Simulation summary

* α-NaMnO<sub>2</sub>: r²SCAN+U shear modulus 70 GPa, Young's modulus 172 GPa
* Ba2AsBr (R-3m, No. 166): PBE density 4.52 g/cm³, energy above competing phases -56 meV/atom, cohesive energy 3.67 eV/atom
* LiPd intermetallic (P-6m2, #187): PBE volume 14.1 Å³/atom; vs observed: volume = 13.85 Å³/atom (diffraction)
* BiCoO3 (R3): r²SCAN energy of formation -1.21 eV/atom
* K3Ag3Sb2 (R-3m): HSE06 volume 32.1 Å³/atom
* CoSiF<sub>6</sub> (R-3, #148), double counting: following, kelvin: 1200: PBEsol+DMFT at 1200 K, paramagnetic paramagnet's gap by DMFT 6.3 eV, paramagnet's largest lasting local moment along one axis by DMFT 2.9 μB, largest instantaneous local moment along one axis by DMFT 2.96 μB
* silver vanadium fluoride Ag<sub>3</sub>V<sub>2</sub>F<sub>14</sub> (P-1, #2): r²SCAN+U energy of formation -2.25 eV/atom
* rubidium iron oxide Rb<sub>2</sub>FeO<sub>3</sub> (C2/c, #15): r²SCAN+U density 4.49 g/cm³, energy above competing phases 14 meV/atom